## BaPd<sub>2</sub>As<sub>2</sub> in I4/mmm
r²SCAN+rVV10, with independent particles results
thin-film extinction coefficient (k) at λ = 193 nm: 1.69
index of refraction of the film at 193 nm: 1.81
film thickness required to reach an optical density of 3 at 193 nm: 63 nm

## CsSbTeO6 in Imma
Boltzmann equation in the hybrid HSE06 results
HSE06 BTE fraction of phonon thermal conductivity arising from intermode tunneling at 300 K: 5.20 %
κ<sub>L</sub>,max/κ<sub>L</sub>,min at 300 K (HSE06, BTE): 1.14
lowest principal lattice thermal conductivity (LTC) at 300 K from an HSE06 phonon BTE calculation: 6.14 W m⁻¹ K⁻¹
mode-averaged phonon linewidth normalized by frequency at 300 K with the HSE06 hybrid functional: 1.3 %
orientation-averaged phonon thermal conductivity at 300 K calculated with the HSE06 hybrid functional: 6.48 W m⁻¹ K⁻¹

## YCrO3 in Pnma, temperature: 300, grain: 20, mass of: Y, mass: 20.0
Boltzmann equation in r²SCAN, with Y's mass set to 20 results
remark: without scattering by spins
r2SCAN lattice thermal conductivity κ<sub>lat</sub> in the b direction at 300 K from the Boltzmann transport equation with one element's mass altered: 13.36 W m⁻¹ K⁻¹
lattice thermal conductivity along the c axis at 300 K (BTE, r2SCAN, one element's mass modified): 13.82 W m⁻¹ K⁻¹
direction-averaged κ<sub>L</sub> (20 nm grains, 300 K, r²SCAN phonon BTE, one element's mass changed): 6.26 W m⁻¹ K⁻¹

## OsGe2 in C2/m
r2SCAN results
average volume per atom: 16 Å³/atom

## BaPd<sub>2</sub>Sb<sub>2</sub> in P4/nmm
r2SCAN results
density: 8.01 g/cm3
decomposition energy ΔE<sub>d</sub> (compound minus competing phases): -32 meV/atom
cohesive energy E<sub>c</sub>: 3.92 eV/atom
electronic density of states at the Fermi level N(E<sub>F</sub>): 0.52 per eV per atom

## post-perovskite CaPtO<sub>3</sub>
r2SCAN results
DOS effective mass of electrons m<sub>de</sub>: 3.89 m_e
hole DOS mass: 7.85 m_e
smallest splitting between the lowest and next conduction bands near the conduction band minimum: 0.00 eV
minimum directional electron effective mass: 0.77 m_e
largest principal value of the conduction-band effective mass tensor: 6.77 m_e
splitting between the spin-up and spin-down conduction band minima: 0.00 eV

## BeCdGe<sub>2</sub>As<sub>4</sub> in I-42m
r²SCAN+rVV10 results
average volume per atom: 22 Å³/atom

## Ba<sub>5</sub>Al<sub>6</sub>O<sub>14</sub> in Cmc2<sub>1</sub>
Boltzmann equation in r²SCAN results
coherence fraction κ<sub>C</sub>/(κ<sub>P</sub> + κ<sub>C</sub>) at 300 K from r2SCAN BTE calculations: 17.54 %
lattice thermal conductivity anisotropy ratio κ<sub>max</sub>/κ<sub>min</sub> at 300 K (BTE, r2SCAN): 1.37
lowest directional κ<sub>L</sub> at 300 K (r2SCAN): 2.54 W m⁻¹ K⁻¹
average relative linewidth ⟨Γ/ω⟩ at 300 K from the r2SCAN phonon Boltzmann equation: 1.68 %
lattice thermal conductivity (κ<sub>xx</sub> + κ<sub>yy</sub> + κ<sub>zz</sub>)/3 at 300 K (r2SCAN, BTE): 2.98 W m⁻¹ K⁻¹

## pyrochlore Lu<sub>2</sub>Sn<sub>2</sub>O<sub>7</sub>, temperature: 300, mass of: Lu, mass: 40.0
Boltzmann equation in r²SCAN, with Lu's mass set to 40 results
κ<sub>l</sub>,avg (300 K, BTE, r2SCAN, mass of one element modified): 3.87 W m⁻¹ K⁻¹
lattice thermal conductivity along the most conductive direction at 300 K (BTE, r2SCAN, atomic mass of one element changed): 3.87 W m⁻¹ K⁻¹
lowest directional κ<sub>L</sub> at 300 K (r2SCAN, phonon BTE, mass of one element altered): 3.87 W m⁻¹ K⁻¹
ratio of maximum to minimum directional lattice thermal conductivity at 300 K from the Boltzmann transport equation with r2SCAN and an altered atomic mass for one element: 1.00
κ<sub>lat</sub> (avg., isotopically pure, 300 K, r2SCAN-BTE, mass of one element modified): 3.87 W m⁻¹ K⁻¹
mean fractional linewidth ⟨Γ/ω⟩ at T = 300 K from the phonon BTE (r2SCAN, one element assigned a different mass): 5.94 %

## Sr<sub>3</sub>CdO<sub>4</sub> in Pm-3m, gap: own, wavelength: 589, thickness: 500
r²SCAN with independent particles and r²SCANh's gap results
spread in the absorption edge across light polarizations: 0.00 eV
optical absorption coefficient α at 589 nm: 0.43 per μm
maximum theoretical power conversion efficiency (PCE) of a solar absorber layer 500 nm thick: 14.9 %
high-frequency dielectric constant ε<sub>∞</sub> in the independent-particle approximation: 4.07

## ZrGe<sub>4</sub>O<sub>10</sub> in P-1
r2SCAN results
density: 6.00 g/cm3
decomposition energy ΔE<sub>d</sub> (compound minus competing phases): 83 meV/atom
cohesive energy E<sub>c</sub>: 5.44 eV/atom

## Mn<sub>2</sub>FeAl<sub>4</sub> in C2/m
r2SCAN results
K<sub>0</sub>: 114 GPa

## MgSnO3 in R3c, (10-14) surface
r2SCAN results
remark: may be polar
surface energy per unit area: 2.0 J m-2

## MnFe<sub>2</sub>Co<sub>3</sub> in P4/mmm
r²SCAN+DMFT at 600 K with a fixed double counting results
sensitivity of the electrical resistivity to a factor-of-ten decrease in the assumed scattering rate: 6 %
DMFT-calculated S²/ρ in the PM phase at 600 K: 0.6 μW/(cm K²)
paramagnetic DMFT electronic thermal conductivity at 600 K: 15.2 W m⁻¹ K⁻¹

## Nd<sub>3</sub>FeO<sub>6</sub> (110) in Cmc2<sub>1</sub>
r²SCAN+U results
surface energy per unit area: 1.0 J m-2

## BiSiTe3 in P-31m
perturbation theory (r²SCAN) results
ε<sub>inf</sub> specified in the AMSET settings: 13.2

## CdGaAsS in Pmn21
r²SCAN+rVV10 results
K<sub>0</sub>: 68 GPa

## Sr<sub>2</sub>PtGa in Amm2
r²SCAN, with independent particles results
thin-film extinction coefficient (k) at λ = 248 nm: 1.59
index of refraction of the film at 248 nm: 1.43

## NbV2C in P63/mmc
r2SCAN results
magnetic moment: 0.0 μB/atom

## SrCo<sub>2</sub>(PO<sub>4</sub>)<sub>2</sub> in P-3
r²SCAN+U results
magnetic moment: 0.0 μB/atom

## NaMg(SO<sub>4</sub>)F·2H<sub>2</sub>O in P2<sub>1</sub>/m
strained cells' levels (r²SCAN, without spin-orbit coupling) results
hole deformation potential: 1.7 eV

## Y2ZrO5 in C2/c, (11-2) surface
r2SCAN results
surface energy per unit area: 0.7 J m-2

## CsAuF<sub>4</sub> (211) in Immm
r2SCAN results
surface energy per unit area: 0.2 J m-2

## Ca<sub>4</sub>YO(BO<sub>3</sub>)<sub>3</sub> (001) in Cm
r2SCAN results
surface energy per unit area: 1.1 J m-2

## Sc<sub>3</sub>ZrN<sub>3</sub> in I-43m
r2SCAN results
average volume per atom: 13 Å³/atom

## CdInPS in Pmn2<sub>1</sub>
r2SCAN results
density: 4.71 g/cm3
decomposition energy ΔE<sub>d</sub> (compound minus competing phases): 13 meV/atom
cohesive energy E<sub>c</sub>: 3.03 eV/atom

## chalcopyrite MgSnAs<sub>2</sub>
r²SCAN+rVV10 results
average volume per atom: 27 Å³/atom

## orthorhombic perovskite PrInO<sub>3</sub>
r2SCAN results
K<sub>0</sub>: 162 GPa

## Ag3AuTe2 in I4132
HSE06 results
calculated smallest direct gap: 0.64 eV
experiment: band gap 0.58 eV (cubic petzite, powder, 300 K, UV-Vis-NIR diffuse reflectance)

## Cu<sub>3</sub>HgI<sub>3</sub> in C2/m
AMSET (on r²SCAN's bands) results
electron mobility (μ<sub>e</sub>) in the PD: 55.7 cm2/V·s
hole drift mobility in the photodiode: 12.8 cm2/V·s

## BiRu<sub>2</sub>O<sub>7</sub> in I2<sub>1</sub>2<sub>1</sub>2<sub>1</sub>
r2SCAN results
formation energy per atom: -1.0 eV/atom

## beta-GeSe<sub>2</sub> in P2<sub>1</sub>/c
r²SCAN+D4 results
formation energy per atom: -0.3 eV/atom
experiment: formation enthalpy -102 kJ/mol (by combustion calorimetry in fluorine)